Computed values

At the DFT (r2SCAN) level, Bi substituting for S (next to 6 Mg) in Mg6CdZnS8 in P4/mmm (1 in 16) (remark: doubtful) shows a total spin moment m_s of the cell of 0.333 Bohr magnetons and a maximum site-projected spin moment of 0.111 Bohr magnetons.
At the hybrid DFT (HSE06) level, the Cr-Pd-Ga compound CrPd6Ga in No. 123 (remark: doubtful: the run may have ended in a false, metastable or unconverged electronic or spin state) shows a density of states within about 0.4 eV of the Fermi energy of 0.572 states/eV per atom, a spin polarisation in the vicinity of the Fermi level of 43.34 % and a maximum site-projected spin moment of 3.424 Bohr magnetons.
According to hybrid DFT (HSE06), the (11-20) face of V4AuAsN2 in No. 187 (4.5 Å thin film) has a workfunction of 4.34 eV.
At the DFT-PBEsol level, a Mo atom occupying a Cr lattice site (Mo_Cr) in Rb3CrO8 (rubidium chromium oxide) in No. 121 (1 of 4 replaced) shows a total spin moment m_s of the cell of 4 Bohr magnetons and a maximum site-projected spin moment of 0.988 Bohr magnetons.
At the rev-vdW-DF2 level, VSeSH in No. 6 shows a strong optical absorption onset E_onset at 10 μm⁻¹ of 1.778 eV, an optical reflectance for 589 nm light of 51.82 %, an index of refraction at 589 nm of 5.569, an extinction coefficient at 589 nm of 1.754, an index of refraction at 193 nm of 0.941 and an extinction coefficient at 193 nm of 1.755.
According to optB88-vdW, the (11-20) face of Cu-Al compound Cu3Al4 in No. 166 (7.0 Å thin film) (remark: doubtful: it includes the strain energy of another functional's geometry) has a surface energy of 1.22 J/m2.
According to DFT-PBEsol, Hf2AlSi2 in Immm has a B_0 of 147 GPa.
According to r2SCAN+SOC, the (010) face of Ir-In compound IrIn in No. 12 (4.4 Å thin film) has a workfunction of 4.62 eV.
According to DFT-PBEsol, MgIn2Te4 (magnesium indium telluride) in No. 40 has an electron band mass of 0.10 m_e.
According to hybrid DFT (HSE06), neutral antisite P on the Co sublattice (P_Co) in MnCoP6 (manganese cobalt phosphide) in No. 12 (relative to the pure elements, supercell of 32 atoms) (remark: doubtful: it includes the strain energy of another functional's geometry) has a defect formation energy of 2.79 eV.
According to DFT (r2SCAN), CdHgZn3S5 (cadmium mercury zinc sulfide) in No. 6 has a formation energy of -0.75 eV/atom.
At the DFT (LDA) level, a Sb atom occupying a Sn lattice site (Sb_Sn) in Ba2Ir2SnSi (barium iridium tin silicide) in No. 99 (1 of 4 replaced) (remark: doubtful: it includes the strain energy of another functional's geometry) shows an energy of substitution of 0.24 eV.
At the DFT (LDA) level, the (001) face of LiBiF4 (lithium bismuth fluoride) in No. 88 (11.2 Å thin film) (remark: doubtful: it includes the strain energy of another functional's geometry) shows a surface energy of 0.95 J/m2.
At the HISS level, a (001)-oriented film of Y-Ru-Ag compound Y6Ru5Ag (thickness ≈ 7 Å, indexed as {110} in the underlying cubic cell, Rh substituted for the outermost Ru) (remark: doubtful) shows a density of states within about 0.2 eV of the Fermi energy of 0.474 states/eV per atom.
According to r2SCAN+D4+SOC, the (10-10) face of CdO (cadmium oxide) in No. 194 (10.0 Å thin film) has a computed VBM–CBM gap of 0.62 eV. Measurements on CdO (Fm-3m) find an optical gap of 2.29 eV (polycrystal, direct, Burstein-shifted, electron concentration 0.9 to 1.6e20 cm-3, photocurrent quantum yield spectra).
At the DFT (r2SCAN) level, CaZrSiGeO7 in No. 1 (remark: doubtful: two programs disagree under PBEsol) shows a computed VBM–CBM gap of 5.22 eV.
At the hybrid DFT (HSE06) level, Ba2LaRuO6 (barium lanthanum ruthenium oxide) in No. 148 (remark: not the ground state) shows a computed widest DOS gap near the Fermi level E_F of 2.236 eV, a computed energy gap between occupied and unoccupied states of 2.236 eV and a maximum site-projected spin moment of 1.888 Bohr magnetons. In the lab, Ba2LaRuO6 (P-1) shows an ordered moment of 1.96 μB (powder, for Ru, neutron diffraction).
According to DFT (r2SCAN), CoPSe in No. 14 has a lattice constant a of 5.785 Å, a lattice parameter b of 5.572 Å, a unit-cell parameter c of 5.730 Å, a crystallographic density D_x of 6.283 g/cc, a mean NN distance of 2.257 Å and an angle between the a and c axes of the conventional cell of 104.9 deg. In experiments on CoPSe (pyrite type, high-pressure modification, Pa-3), the density is 6.29 g/cm³ (298 K, X-ray density).
At the DFT-PBEsol level, the (110) face of Ti-Nb-Co compound Ti2NbCo in No. 123 (4.2 Å thin film) shows a density of states within about 0.2 eV of the Fermi energy of 1.201 states/eV per atom.
According to mBEEF, Zr4TeSe3 in No. 25 (remark: doubtful: the cell and its end members may not have kept one structure) has a ΔE_mix vs. Pnma ZrTe and Pnma ZrSe of 34.94 meV atom⁻¹.
According to DFT-PBEsol, the (010) face of Ti-Co-Ni-Al compound TiCoNi4Al4 in No. 8 (4.1 Å thin film) has a density of states within about 0.2 eV of the Fermi energy of 0.740 states/eV per atom.
According to DFT (LDA), the (10-10) surface of CsK2At3 in P-3m1 (9.0 Å film) (remark: doubtful: it includes the strain energy of another functional's geometry) has a surface energy of 0.26 J/m2.
According to r2SCAN+SOC, the (100) face of Ir2Zn2B (iridium zinc boride) in No. 127 (8.5 Å thin film) has a workfunction of 4.34 eV.
At the DFT (r2SCAN) level, an Au atom occupying a Mg lattice site (Au_Mg) in antifluorite Mg2Ge (1 of 16 replaced) shows a lattice constant a of 6.348 Å, a mean distance between the dopant and its 4 nearest neighbours of 2.778 Å and a lattice volume change on a per-atom basis of -0.839 %.
At the DFT (r2SCAN) level, a Rb atom occupying a Cs lattice site (Rb_Cs) in elpasolite Cs2NaCeCl6 (1 of 8 replaced) shows a total spin moment m_s of the cell of 4 Bohr magnetons and a maximum site-projected spin moment of 0.989 Bohr magnetons.
At the hybrid DFT (HSE06) level, a neutral Pt vacancy (V_Pt) (site 2 of 3) in Sr2CaPt7Si2 (strontium calcium platinum silicide) in No. 12 (supercell of 36 atoms) shows a density of states within about 0.4 eV of the Fermi energy of 0.296 states/eV per atom.
According to DFT (r2SCAN), a Ru atom occupying an Ir lattice site (Ru_Ir) in Zr-Ir-Zn compound ZrIr2Zn in No. 225 (1 of 16 replaced) has a lattice constant a of 6.299 Å, a mean distance between the dopant and its 8 nearest neighbours of 2.710 Å and a lattice volume change on a per-atom basis of -0.187 %.
At the DFT (r2SCAN) level, Ni substituting for Au in Hf4Pt3Au in Pm (1 in 4) shows an energy of substitution of 0.18 eV.
According to DFT (r2SCAN), a Rh atom occupying a Ga lattice site (Rh_Ga) in TlSe-type InGaTe2 in No. 140 (1 of 8 replaced) has a lattice constant a of 8.426 Å, a unit-cell parameter c of 6.945 Å, a mean distance between the dopant and its 4 nearest neighbours of 2.554 Å and a lattice volume change on a per-atom basis of -0.452 %.
According to DFT (r2SCAN), a Zr atom occupying a Ti lattice site (Zr_Ti) in Ti-Co-Pt-Al compound TiCoPtAl in No. 119 (1 of 8 replaced) has an energy of substitution of 0.42 eV.
According to SevenNet-l3i5 (machine-learned potential), a neutral Ti vacancy in Al4Ti2C5 in R-3m (33-atom cell, from the pure elements) has a defect formation energy of 7.47 eV.
At the HISS level, the (100) face of Au-Ag compound Au8Ag3 in No. 12 (8.8 Å thin film) shows a workfunction of 4.79 eV.